DFT results

Ni3SnN (Pm-3m), -3% biaxial strain in the (111) plane by r²SCAN => atomic volume 11.4 Å3/atom
trigonal Ti₂N (P3̄m1) by AM05 (remark: without LO-TO splitting) => maximum zone-center phonon frequency (no LO-TO splitting) 594 cm-1
tetragonal CaPtN (P4/mmm) by optB88-vdW => elastic stiffness constant C13 54.57 GPa, elastic stiffness constant C33 584.6 GPa, elastic stiffness constant C44 30.59 GPa, ħω_p (directional average) 5.380 eV, basal-plane Drude plasma energy ħω_p 1.518 eV, Drude ħω_p (c-axis component) 9.068 eV
trigonal Cd₃Zn₃S₄Se₂ (P3m1) by HSE06 => calculated Eg (direct) 2.219 eV, direction-averaged hole mass mh (harmonic mean) 0.428 m0
tetragonal SrCa₃Ru₄P₄ (I4mm) by HSE06 => DOS near EF (about ±0.4 eV) 0.398 states/eV per atom
triclinic TaTiW₈ (P1̄) by EAM (force field) (remark: without LO-TO splitting) => maximum zone-center phonon frequency (no LO-TO splitting) 290 cm-1
Cu2InAlSe4 (I-4), +1.5% biaxial strain in the (001) plane, other dimensions held by HSE06 (remark: without LO-TO splitting) => maximum zone-center phonon frequency (no LO-TO splitting) 338 cm-1
tetragonal Hf₃SiO₈ (I4̄2m) by HSE06 => calculated electronic band gap 6.25 eV
Co2NiAl (P4/mmm) by r²SCAN => DOS near EF (about ±0.2 eV) 0.648 states/eV per atom, mean Fermi velocity ⟨vF⟩ 2.561 10⁵ m/s, spin polarization around the Fermi energy -63.72 %, largest local magnetic moment (spin contribution) 1.686 Bohr magnetons
ScMoN3 (Ama2) by WC (remark: doubtful: it includes the strain energy of another functional's geometry) => formation energy -0.89 eV per atom
Ta2Nb2AsSb3 (Pmm2) by PBEsol => Debye temperature from elastic constants 314.9 K
monoclinic CaSbO₂Cl (P2₁/m), ε_biax = +1% in the (001) plane by evGW@r²SCAN => calculated Eg (direct) 6.087 eV
hexagonal Ti₂Si (P6̄2m) by MS1 => atomic volume 15.8 Å3/atom
tetragonal CsKMgSe₂ (I4̄m2) by HSE06 => calculated Eg (direct) 2.559 eV, median of the energy distribution of optical transitions 6.123 eV
Ca2AsPS6 (R3), -1% biaxial strain in the (0001) plane by rVV10 => lowest Γ-point phonon frequency excluding acoustic modes (imaginary reported as negative) 42.43 cm-1
Ta (Im-3m), +2.4% uniaxial strain along [111], other dimensions held by r²SCAN => DOS near EF (about ±0.2 eV) 1.328 states/eV per atom, mean Fermi velocity ⟨vF⟩ 5.884 10⁵ m/s, ħω_p (directional average) 8.583 eV, basal-plane Drude plasma energy ħω_p 8.589 eV, Drude ħω_p (c-axis component) 8.570 eV, ρ0λ averaged over transport directions 4.456 10⁻¹⁶ Ω m²; vs expt.: unstrained Ta (Im-3m): plasma energy 6.2 eV, plasma energy 7.2 eV (295 K, Drude fit)
K5H4F (R-3m), +1.2% shear strain between [0001] and [11-20] by HSE06 => average distance from each atom to its closest neighbor 2.778 Å, shortest K nearest-neighbour distance 2.723 Å, d_max from K to its first coordination shell 2.833 Å
orthorhombic Rh₅Ge₃ (Cmmm) by N12 => formation energy -0.58 eV per atom
trigonal MgZn₇O₈ (P3m1), ε_biax = +3% in the (0001) plane by r²SCAN (remark: without LO-TO splitting) => maximum zone-center phonon frequency (no LO-TO splitting) 529 cm-1
cubic VNi₂Al (Fm3̄m) by r²SCAN => formation energy -0.41 eV per atom
TiTaW4 (Cmmm) by EAM (force field) => GH 118.3 GPa, E_Hill 305.1 GPa, Hill-averaged Poisson ratio 0.289, aggregate compressional wave velocity VP 4.947 km/s, aggregate shear-wave velocity VS 2.694 km/s, Debye temperature from elastic constants 352.4 K
monoclinic Mg₂Zn₂SeTe₃ (Cm) by MACE-MPA-0 (machine-learned potential) (remark: without LO-TO splitting) => maximum zone-center phonon frequency (no LO-TO splitting) 267 cm-1
monoclinic NaLi₃Zr₂Se₆ (C2) by PBEsol (remark: doubtful) => static εr 29.8
tetragonal SrLa₂O₂F₄ (I4/mmm) by PBEsol (remark: doubtful: the cell is unstable against strain in DFT) => elastic stiffness constant C11 167.1 GPa, elastic stiffness constant C12 37.26 GPa, elastic stiffness constant C13 87.06 GPa, elastic stiffness constant C33 218.1 GPa, elastic stiffness constant C44 -89.70 GPa
cubic V₆InSb (Pm3̄) by r²SCAN+SOC => DOS near EF (about ±0.2 eV) 1.420 states/eV per atom
MoAl7 (P2/m) by r²SCAN => electron-phonon resistivity at 300 K 24.5 μΩ-cm
hexagonal CdS, -2% [0001] uniaxial strain by AM05 (remark: doubtful) => static εr 9.5; vs expt.: unstrained CdS (P63mc): static permittivity 9.5 (298 K)
cubic Co₃InN (Pm3̄m), same cell size and shape as Co₃PdN by HSE06 => DOS near EF (about ±0.2 eV) 0.162 states/eV per atom, spin polarization around the Fermi energy -32.68 %, largest local magnetic moment (spin contribution) 1.152 Bohr magnetons
rhombohedral La₂PtTe (R3̄m) by r²SCAN => formation energy -1.54 eV per atom
trigonal KRb₂Nb₃O₉ (P3m1) by PBEsol => GH 38.81 GPa, E_Hill 104.6 GPa, max. Γ phonon freq. (computed cell) 849.2 cm-1, mixing energy relative to KNbO₃ and RbNbO₃ in the R3m structure 1.676 meV/atom, Hill-averaged Poisson ratio 0.348, aggregate compressional wave velocity VP 5.596 km/s
Ra2TlTaO6 (Fm-3m) by PBEsol => calculated electronic band gap 2.28 eV
tetragonal CuAgMnSiTe₄ (I4̄) by PET-OMat-S (machine-learned potential) => bulk elastic modulus 45 GPa